Calculated properties

KSbSe2 (space group P-1); r²SCAN0; calculated least direct gap: 2.99 eV
orthorhombic ZnSiN2 (space group Pna2_1); LAK; calculated least direct gap: 4.41 eV
ZrCuCsS3 (space group Cmcm), based on the r2SCAN crystal structure; GLLB-SC; calculated least direct gap: 1.79 eV [experimental value: band gap 1.42 eV (diffuse reflectance)]
Na2CdGe2S6 (space group Cc), on the r2SCAN structure; QSGW; calculated least direct gap: 4.67 eV
Ta3Ba4LiO12 (space group P6_3mc); r²SCANh; calculated least direct gap: 4.55 eV
K2Au2SnS4 (space group P-1), on the r2SCAN+rVV10 structure; G0W0 from HSE06; calculated least direct gap: 3.72 eV
K4GeP4S12 (space group C2/c), at the r2SCAN+rVV10 geometry; G0W0 from HSE06; calculated least direct gap: 4.26 eV
ottemannite Sn2S3; B3LYP (remark: it relaxed far from the starting structure); calculated least direct gap: 2.34 eV
spinel MnFe2O4 (space group Fd-3m); r²SCAN0; calculated least direct gap: 3.00 eV
GdCd4O10B3 (space group Cm); r²SCAN0; calculated least direct gap: 4.93 eV
chalcostibite CuSbS2; r²SCAN, corrected for spin-orbit coupling; calculated least direct gap: 0.96 eV [experimental value: smallest direct gap 1.6 eV (300 K, optical absorption)]
CeOs4P12 (space group Im-3); BLYP; calculated least direct gap: 0.12 eV [experimental value: optical gap 0.3 eV (filled skutterudite, optical)]
cubic SnMg2; B3LYP; calculated least direct gap: 2.31 eV [experimental value: smallest direct gap 1.2 eV]
pyrophanite (TiMnO3) (space group R-3); RPBE; calculated least direct gap: 1.65 eV
cubic Rb2TeI6, at the r2SCAN+rVV10 geometry; HISS; calculated least direct gap: 2.22 eV
Li2CdGeS4 (space group Pmn21), on the r2SCAN structure; DD-RSH-CAM with spin-orbit coupling; calculated least direct gap: 4.31 eV [experimental value: band gap 3.15 eV]
calcite (CaCO3); r²SCAN+D3; calculated least direct gap: 5.92 eV
In2Na2SiS6 (space group Cc); r²SCANh; calculated least direct gap: 3.51 eV [experimental value: band gap 3.27 eV (monoclinic)]
CaCl2-type CaBr2; MS2; calculated least direct gap: 5.25 eV
Li2SiO3 (space group Cmc21); revPBE; calculated least direct gap: 5.42 eV
rock-salt NaBr (space group Fm-3m), on the r2SCAN+rVV10 structure; B3LYP; calculated least direct gap: 5.84 eV [experimental value: band gap 7.7 eV (single crystal)]
Rb4GeP4Se12 (space group Pca2_1), at the r2SCAN+rVV10 geometry; G0W0 from r²SCAN, plus r²SCAN's shift by spin-orbit coupling; calculated least direct gap: 2.75 eV
CuBaSeF (space group P4/nmm), based on the r2SCAN crystal structure; LC-ωPBE; calculated least direct gap: 7.17 eV [experimental value: band gap 3.0 eV (P4/nmm, 298 K, bulk, undoped)]
Ba4Ge3S9Cl2 (space group P6_3); r²SCANh; calculated least direct gap: 3.86 eV [experimental value: band gap 2.91 eV (hexagonal)]
KSb (space group P2_1/c), at the r2SCAN+rVV10 geometry; LC-ωPBE; calculated least direct gap: 5.38 eV [experimental value: band gap 0.9 eV]
LaCsP4O12 (space group P2_1), based on the r2SCAN crystal structure; an optimally tuned hybrid with spin-orbit coupling; calculated least direct gap: 9.35 eV
Al3SrLiN4 (space group P-1); HSE06+D3; calculated least direct gap: 4.44 eV
CsCl-type CsI (space group Pm-3m), on the r2SCAN+rVV10 structure; r²SCAN0; calculated least direct gap: 6.14 eV [experimental value: band gap 6.2 eV]
Bi3TeO9B (space group P6_3); r²SCAN+D4; calculated least direct gap: 3.42 eV
Ag2RbSbS4 (space group P3_221), at the r2SCAN+rVV10 geometry; DD-r²SCANH with spin-orbit coupling; calculated least direct gap: 2.23 eV
BaZnF4 (space group Cmc21); PBE0; calculated least direct gap: 7.91 eV
Hg3Tl2Te4 (space group C2/c); B3LYP (remark: it relaxed far from the starting structure); calculated least direct gap: 2.51 eV [experimental value: optical gap 0.9 eV (at an unstated temperature)]